DFT results

SevenNet-l3i5 (machine-learned potential) predicts that SrPbZrSnO<sub>6</sub> (Pm, no. 6) has an E<sub>f</sub> of -2.3 eV/atom. DFT (PBEsol) gives ordered Sc<sub>0.5</sub>In<sub>0.5</sub>N (Pmm2, no. 25) ((001) in-plane biaxial strain of -1.5%) (remark: doubtful) a hole effective mass (harmonic mean over directions) of 0.484 m0. WC gives Ga<sub>2</sub>MoO<sub>6</sub> (P4<sub>2</sub>/mnm, no. 136) an average volume per atom of 10 Å3/atom. DFT-LDA predicts that hafnium(IV) silicate (HfSiO<sub>4</sub>) (I4<sub>1</sub>md, no. 109) (under an applied pressure of 20 GPa) has an average volume per atom of 9 Å3/atom. Experimentally, HfSiO4 (I41/amd) at ambient pressure has a volume of 10.73 Å³/atom (diffraction). DFT (PBEsol) predicts that La<sub>2</sub>ReO<sub>5</sub> (P4/n, no. 85) has a lowest q = 0 optical phonon frequency ν<sub>opt</sub> (minus sign if imaginary) of 66.63 cm⁻¹. LAK predicts that Nb<sub>2</sub>CGe (R-3m, no. 166) (remark: doubtful: it includes the strain energy of another functional's geometry) has an E<sub>f</sub> of -0.4 eV/atom. DFT (PBEsol) gives MnNi<sub>3</sub>Al<sub>2</sub> (P4/mmm, no. 123) a density of states within about 0.2 eV of the Fermi energy of 0.540 states/eV per atom, a near-E<sub>F</sub> spin polarization of -21.06 %, a VRH shear modulus G of 61.54 GPa, a Hill-averaged Young's modulus of 164.9 GPa, a c<sub>11</sub> of 196.4 GPa and a c<sub>12</sub> of 161.9 GPa. r2SCAN meta-GGA gives orthorhombic cadmium metastannate (uniaxial [010] strain of +2.25%, laterally clamped) a calculated bandgap of 1.4 eV. In the lab, unstrained CdSnO3 (Pnma) shows a band gap of 3.0 eV (powder).